First-principles data

ordered Cd0.5Zn0.5O in Pmc2_1, orthorhombic, +2.25% (010) biaxial strain; DFT-PBEsol; average volume per atom: 14.1 A^3/atom
FeNi in P4mm, tetragonal; EAM (force field); average volume per atom: 11.3 A^3/atom; vs experimental value: FeNi (P4/mmm): volume 11.49 Å³/atom (diffraction)